DFT-PBEsol gives rhombohedral Al4C3 (R-3m) (+2.4% [0001] uniaxial strain) a volume per atom of 12 Å³ per atom. Experimentally, unstrained Al4C3 (R-3m) has a volume of 11.42 Å³/atom (diffraction).

DFT-PBEsol gives rutile RuO2 ((001) plane strained biaxially by +3%) a ρλ along the c-axis of 10.21 10⁻¹⁶ Ω m², a strain energy of 22.25 meV per atom and a direction-averaged in-plane stress σip (positive for tension) of 10.51 GPa.

DFT-PBEsol predicts that fluorite-type ScH2 (Fm-3m) has a density ρ of 2.952 g/cm^3, a nearest-neighbor distance averaged over all atoms of 2.047 Å, a lattice parameter along the a axis of 4.728 Å and an average of the 8 shortest interatomic distances from the Sc site of 2.047 Å. As measured, it has a density of 2.851 g/cm³ (CaF2 type, 298 K) and a = 4.783 Å (298 K, X-ray powder diffraction).

DFT-PBEsol gives RhIrAl2 (P4/mmm) a lowest q = 0 optical phonon frequency ν_opt (minus sign if imaginary) of 124.4 cm-1, an ab-plane electron-phonon resistivity at 300 K of 5.479 μΩ·cm, a phonon-limited electrical resistivity ρc at 300 K of 5.797 μΩ·cm, an electron-phonon interaction constant lambda of 0.155 and an electron MFP at 300 K of 57.17 nm.

PBE+D3(BJ) predicts that AlB2N3 (I-4m2) (-0.8% biaxial strain in the (001) plane) has an electron band mass of 0.44 m0.

DFT-PBEsol predicts that trigonal Hg2SSe (P3m1) has a density ρ of 7.803 g/cm^3, a nearest-neighbor distance averaged over all atoms of 2.579 Å, a lattice parameter along the a axis of 4.252 Å, a lattice constant c of 6.962 Å and an average of the 4 shortest interatomic distances from the Hg site of 2.607 Å.

DFT-PBE predicts that tetragonal MgCdTe2 (P-4m2) has a volume per atom of 35 Å³ per atom.

DFT-PBE gives tetragonal BAl2P2As (I-4m2) an E_f of -0.3 eV/atom.

GW (G0W0 from PBEsol) gives wurtzite GaN (P63mc) ((0001) plane strained biaxially by -1%) a calculated minimum direct energy gap of 3.212 eV. Experiment gives unstrained GaN (P63mc) a band gap of 3.39 eV (300 K).

DFT-PBEsol gives antifluorite K2Te a shear modulus (VRH average) of 7.00 GPa, an E_VRH of 18.14 GPa, an elastic stiffness constant C11 of 24.60 GPa, an elastic stiffness constant C12 of 9.91 GPa and an elastic stiffness constant C44 of 6.78 GPa.

DFT-PBEsol predicts that Sc3AlN4 (I4/mmm) (+1% biaxial strain in the (001) plane) (remark: doubtful: the gap is so narrow that the bands may be inverted) has an electron band mass of 0.22 m0.

PBE0@PBE gives zinc-blende BP (F-43m) (+2.4% uniaxial strain along [001]) a calculated minimum direct energy gap of 4.808 eV. When BP (F-43m) is measured, the smallest direct gap is 4.25 eV (film, photo- and electroreflectance).

PET-OMAD-S (machine-learned potential) gives cubic LuTi3H8 (Pm-3m) a volume per atom of 8 Å³ per atom.

DFT (r2SCAN) predicts that body-centered cubic Mo ((001) plane strained biaxially by -0.8%) has a volume per atom of 15 Å³ per atom. Experiment gives unstrained Mo (Im-3m) a volume of 15.58 Å³/atom (diffraction).

DFT (r2SCAN) predicts that D022 TiAl3 (I4/mmm) (under an applied pressure of 6 GPa) has a volume per atom of 15 Å³ per atom.

DFT-PBEsol gives NaPF6 (Fm-3m) a volume per atom of 15 Å³ per atom. Experimentally, NaPF6 (Fm-3m) has a volume of 13.79 Å³/atom (diffraction).

WC gives tetragonal TiAgNiAl (P4mm) (lattice parameters set to TiRuNiAl values) a calculated band gap of 0.0 eV.

DFT (r2SCAN) gives trigonal Pt2Ga3 (P-3m1) an E_f of -0.6 eV/atom.

DFT (LDA) predicts that trigonal Ag2H (P-3m1) has a density of states within about 0.2 eV of the Fermi energy of 0.138 states/eV per atom.

DFT-PBE gives TiMo2 (I4/mmm) a volume per atom of 16 Å³ per atom.

DFT (r2SCAN) predicts that rock salt LaTe ((111) plane strained biaxially by -1.5%) has a density of states within about 0.2 eV of the Fermi energy of 0.671 states/eV per atom, an average Fermi velocity of 6.583 10⁵ m/s, a strain energy of 2.017 meV per atom and a direction-averaged in-plane stress σip (positive for tension) of -0.651 GPa.

DFT-PBEsol gives cubic CaAuP (F-43m) a volume per atom of 21 Å³ per atom. In the lab, CaAuP (P63/mmc) shows a volume of 20.47 Å³/atom (diffraction).

GW (G0W0 from PBE) gives cubic AlSb (F-43m) (strained +5.4% in shear between [001] and [110]) a calculated minimum direct energy gap of 1.984 eV. When unstrained AlSb (F-43m) is measured, the smallest direct gap is 2.3 eV.

DFT-PBEsol gives pyrite FeS2 a lattice parameter along the a axis of 5.341 Å, a density ρ of 5.231 g/cm^3 and a nearest-neighbor distance averaged over all atoms of 2.198 Å. Experimentally, it has a = 5.42 Å (C2 (pyrite type), diffraction) and a density of 4.9 g/cm³ (pyrite, mean specific gravity of gem material).

PET-OMAD-S (machine-learned potential) predicts that tetragonal GaAl2NAs2 (I-4m2) has an elastic stiffness constant C44 of 60.16 GPa, a Voigt-Reuss-Hill Poisson ratio ν_VRH of 0.285, an empirically predicted hardness HV of 6.890 GPa, a vL (polycrystal) of 5.810 km/s, a polycrystalline transverse sound velocity of 3.185 km/s and a θD from elastic constants of 405.7 K.

DFT-PBEsol gives BAlP2 (P3m1) a shear modulus (VRH average) of 71.38 GPa, an E_VRH of 175.6 GPa, an elastic stiffness constant C11 of 200.6 GPa, an elastic stiffness constant C12 of 49.24 GPa and an elastic stiffness constant C13 of 46.51 GPa.

GLLB-SC gives cubic perovskite KZnF3 (under an applied pressure of 12 GPa) a calculated band gap of 7.3 eV.

PBEsol+D3(BJ) predicts that α-rhombohedral B ((10-10) plane strained biaxially by -2.4%) has an orientationally averaged effective hole mass (harmonic average) of 0.274 m0. Experiment gives unstrained B (β-rhombohedral, R-3m) a hole mass of 1.8 m_e.

DFT-PBEsol predicts that BeZnS2 (P3m1) (-3% biaxial strain in the (0001) plane) has a lattice strain perpendicular to the (0001) planes of 1.470 %.

DFT-PBEsol gives A15 Ti3Hg a Voigt-Reuss-Hill Poisson ratio ν_VRH of 0.257, a vL (polycrystal) of 5.255 km/s, a polycrystalline transverse sound velocity of 3.007 km/s and a θD from elastic constants of 388.4 K.

DFT (r2SCAN) predicts that cubic Cs2TeI6 (Fm-3m) (under an applied pressure of 1.5 GPa) has a lowest q = 0 optical phonon frequency ν_opt (minus sign if imaginary) of 17.93 cm-1.

GLLB-SC gives trigonal GaBPSb (P3m1) ((0001) plane strained biaxially by +2%) a calculated minimum direct energy gap of 0.926 eV.